Compound, Symmetry, System, Method, Remark, Result, measured
K3 Rb5 Se8 Th2, P1, -, LDA, doubtful: it includes the strain energy of another functional's geometry, formation energy referenced to the C2/m phases of K4ThSe4 and Rb4ThSe4 2.410 meV/atom, -
NbFe2In, Fm-3m, -, PBEsol, -, C44 109.7 GPa; Poisson's ratio from the Hill-averaged bulk and shear moduli 0.289; longitudinal sound speed in the polycrystalline material 6.067 km/s; polycrystalline shear wave velocity 3.305 km/s; Debye temperature ΘD from the average sound velocity 456.9 K, -
C2 In1 P1 Ti4 (11-20) surface, P-6m2, 6.2 Å thin film, r2SCAN, -, avg. NN distance rNN 2.193 Å; slab thickness between the outermost nuclei 5.319 Å; separation of the closest pair of atoms 1.975 Å, -
Co3 Ge2 Sr1, P6/mmm, "iridium substitutional on cobalt (Ir_Co), 1 of 18 replaced", TM, -, average DOS within approximately ±0.4 eV of the Fermi level 0.814 states/eV per atom, -
WMoTe4, Pmn21, "As substituting for Te (site 1 of 4), 12.5% As", rev-vdW-DF2, -, average DOS within approximately ±0.4 eV of the Fermi level 0.363 states/eV per atom, -
Cu2 Fe1 S4 Sn1 (100) surface, I-42m, 5.4 Å thin film, PBEsol+DMFT, not the ground state, long-time d-shell moment in the paramagnet (maximum over sites) 2.625 Bohr magnetons; largest instantaneous d-shell moment m_inst 2.875 Bohr magnetons, -
Mo1 Nb1 O4 (100) surface, I-4m2, 7.9 Å thin film, rev-vdW-DF2, -, work function φ 4.08 eV, -
NbW3S3Se5, Pm, -, LAK, -, average DOS within approximately ±0.4 eV of the Fermi level 0.221 states/eV per atom, -
TiTaMn, -, "(110) film, about 11 Å thick, with V for the outermost Mn", HSE06, -, calculated energy band gap 0.00 eV, -
Ni2Cu2Al3, I4mm, -, HSE06, -, average DOS within approximately ±0.4 eV of the Fermi level 0.250 states/eV per atom, -
Co2Pd, P-62m, "(10-10) surface, 7.8 Å film", HSE06, "doubtful: the cells may be in different spin or electronic states, so their differences needn't come from the stated change", average DOS within approximately ±0.2 eV of the Fermi level 0.253 states/eV per atom; spin polarization around the Fermi energy -32.63 %; maximum local spin moment 2.193 Bohr magnetons, -
HfZrInAl, P4mm, -, optB88-vdW, -, average DOS within approximately ±0.4 eV of the Fermi level 0.679 states/eV per atom, -
Ca6Mg2N, Fm-3m, "(111) surface, 17.7 Å film", PBEsol, -, average DOS within approximately ±0.2 eV of the Fermi level 0.898 states/eV per atom, -
Ag1 Al5, P3m1, "indium substitutional on aluminum (In_Al) (site 6 of 10), 1 of 40 replaced", HSE06, -, average DOS within approximately ±0.4 eV of the Fermi level 0.329 states/eV per atom, -
Cs2 Ni1 Rh2 S4, Fmmm, -, r2SCAN, -, net magnetization 0.22 μ_B/atom, -
La2 Sr1, I4/mmm, -, r2SCAN+SOC, -, E_f 0.07 eV/atom, -
CoNi2, -, "(001) film, about 10 Å thick", HSE06, -, work function φ 4.49 eV, -
Ag2 Ga1 In1 Te4 (100) surface, I-42m, 6.3 Å thin film, PBEsol, -, electron affinity 3.94 eV, -
SnZnSeTe, -, "neutral Sn-on-Zn antisite in a sheet, 36-atom cell, from the pure elements", PBEsol, -, defect formation energy 0.82 eV, -
chalcopyrite CuAlSe2, I-42d, -, WC, -, V/N 21.9 Å3/atom, volume 21.54 Å³/atom (diffraction)
ZrTi4Fe5, P4/mmm, -, HSEsol, -, average DOS within approximately ±0.2 eV of the Fermi level 0.143 states/eV per atom, -
Pd2ZrSi2, I4/mmm, -, PET-OMat-S (machine-learned potential), -, B0 158 GPa, -
Pb4 S1 Se1 Te2 (010) surface, Cm, 4.4 Å thin film, sX-LDA, -, IP 5.03 eV, -
Ge3 O8 Zn2 (100) surface, C2/m, 14.4 Å thin film, rigid-ion Morse (force field), -, surface energy 0.85 J/m^2, -